Calculated properties

- triclinic YPSe3S (P-1): r2SCAN+rVV10 hole mass (along b) 0.72 m_e, hole mass (at 5° from the normal to the ab plane) 1.5 m_e, hole mass (at 3° from the normal to the bc plane) 5.4 m_e
- tetragonal intermetallic In3Ga12Sn (P4/mmm): r2SCAN field gradient Vzz (Sn) 9.46 ×10²¹ V/m², field gradient's asymmetry (Sn) 0.00
- Y2Ag2Se3S (Cm): r2SCAN + SOC valence spin splitting 0.00 meV, valence spin splitting coefficient α 0.08 eV Å, conduction spin splitting 0.00 meV
- MnInCl3 (C2/m): r2SCAN+U+rVV10 hole mass (along b) 1.9 m_e, hole mass (at 7° from a) 9.4 m_e, hole mass (at 7° from the normal to the ab plane) 25 m_e
- hexagonal intermetallic CaPt2In (P63/mmc): r2SCAN width of hyperbolic range 0.00 eV, mean interband ε2 from 800 to 2500 nm 39
- tetragonal samarium osmium boride (SmOs4B4) (P42/n): r2SCAN interband ε2 (3 eV) 19, interband ε2 (5 eV) 12
- monoclinic iron uranium sulfide (FeU2S5) (C2/c): r2SCAN distance to the next valence band of its spin 0.03 eV
- orthorhombic barium americate (Imma): r2SCAN shifted to the HSE06 gap calculated onset above band gap 0.48 eV, onset of direct absorption at 10 per μm 2.77 eV, direct absorption at 589 nm 0.00 per μm, efficiency of an ideal solar cell 0.5 μm thick by direct absorption 12.2 %
- tetragonal scandium manganese rhodium silicide (ScMnRhSi2) (I-4m2): r2SCAN electrons per atom (filled shells, Sc 3d) 1.9, band centre from the Fermi level (filled shells, Sc 3d) -2.17 eV, electrons per atom (filled shells, Mn 3d) 5.7, band centre from the Fermi level (filled shells, Mn 3d) -2.94 eV, electrons per atom (filled shells, Rh 4d) 8.4, band centre from the Fermi level (filled shells, Rh 4d) -3.38 eV
- monoclinic GaNaSi2O6 (C2/c): r2SCAN bulk modulus 129 GPa; vs experiment: bulk modulus = 122 GPa (clinopyroxene, 300 K)
- monoclinic VTl2I4Cl2 (C2/m): r2SCAN+U+rVV10 magnetisation 0.040 T
- cubic intermetallic Ru2TaIn (Fm-3m): r2SCAN energy of formation -0.43 eV/atom
- rhombohedral Co2NiAsO6 (R3): HSE06 calculated least direct gap 4.00 eV
- orthorhombic magnesium boride (MgB) (Fmmm): r2SCAN unscreened plasma energy of free electrons 5.50 eV, least unscreened plasma energy over polarisations 4.53 eV, lowest plasmon 4.12 eV, width of clear window above plasmon 0.00 eV, plasmonic quality −ε1/ε2 at 633 nm 1.7, sunlight absorbed by an opaque piece 29 %
- orthorhombic intermetallic Sr2PdZnGa2 (Ibam): r2SCAN electrons per atom (filled shells, Ga 4p) 3.0, band centre from the Fermi level (filled shells, Ga 4p) -1.85 eV
- monoclinic intermetallic YZrPt2 (P21/m): r2SCAN absorption of a small sphere in water (400 to 700 nm) 15 μm²/μm³, absorption of a small sphere in water (700 to 1350 nm) 7.2 μm²/μm³
- rhombohedral potassium cerium chloride (K3CeCl6) (R-3): r2SCAN+U distance to the next valence band of its spin 2.35 eV, distance to the valence top of the other spin 2.35 eV
- monoclinic intermetallic MoNi2Rh2 (C2/m): r2SCAN volume 12.8 Å³/atom
- monoclinic La5SbTe5 (C2/m): r2SCAN+rVV10 resistivity times mean free path along worst axis 42.0 ×10⁻¹⁶ Ω m²
- tetragonal MgK2B4N4H20 (I41/a): r2SCAN elastic constant (C11) 21.7 GPa, elastic constant (C12) 13.3 GPa, elastic constant (C13) 8.2 GPa, elastic constant (C33) 26.2 GPa, elastic constant (C44) 4.9 GPa, elastic constant (C66) 8.0 GPa
- InSnF6 (Fm-3m): r2SCAN energy of formation -2.58 eV/atom
- orthorhombic RbBe4B3O9 (Pnma): r2SCAN shifted to the HSE06 gap refractive index at 589 nm (along a) 1.57, refractive index at 589 nm (along b) 1.60, refractive index at 589 nm (along c) 1.55
- calcite-type cobalt carbonate: r2SCAN+U energy above hull 0.0 meV/atom, density 4.22 g/cm³; vs experiment: density = 4.13 g/cm³ (sphaerocobaltite)
- Na4Au2BiAs (Amm2): r2SCAN shifted to the HSE06 gap refractive index at 589 nm (along a) 3.09, refractive index at 589 nm (along b) 3.36, refractive index at 589 nm (along c) 5.25
- triclinic titanium oxide (Ti11O18) (P1): r2SCAN+U net moment 0.00 μB/atom
- orthorhombic lanthanum digermanide (Cmmm): r2SCAN electrons per atom (filled shells, Ge 4p) 2.7, band centre from the Fermi level (filled shells, Ge 4p) -3.24 eV
- tetragonal zirconium tetrafluoride (I41/amd): r2SCAN mean electron mass 8.50 m_e
- monoclinic intermetallic Ba6IrGa (Pm): r2SCAN field gradient Vzz (Ga) 8.20 ×10²¹ V/m², field gradient's asymmetry (Ga) 0.80, quadrupole coupling size (Ga) 33.9 MHz, highest NQR line (Ga) 18.7 MHz
- orthorhombic Y5Si2Te2 (Cmce): r2SCAN+rVV10 resistivity times mean free path along worst axis 40.1 ×10⁻¹⁶ Ω m², spin polarisation of current 2 %
- triclinic C18H18GeSn (P-1): r2SCAN+rVV10 electrons per atom (filled shells, Sn 5s) 1.1, band centre from the valence band top (filled shells, Sn 5s) -6.33 eV, electrons per atom (filled shells, Sn 5p) 2.1, band centre from the valence band top (filled shells, Sn 5p) -2.10 eV, electrons per atom (filled shells, Ge 4s) 1.2, band centre from the valence band top (filled shells, Ge 4s) -8.31 eV
- Si(SO4)2 (C2/m): r2SCAN+rVV10 electron mass (at 21° from c) 0.48 m_e, electron mass (along [101]) 0.78 m_e, electron mass (along b) 0.99 m_e
- triclinic barium magnesium hydride (Ba2Mg7H18) (P-1): r2SCAN energy above hull 0.0 meV/atom, cohesive energy 2.54 eV/atom, density 2.49 g/cm³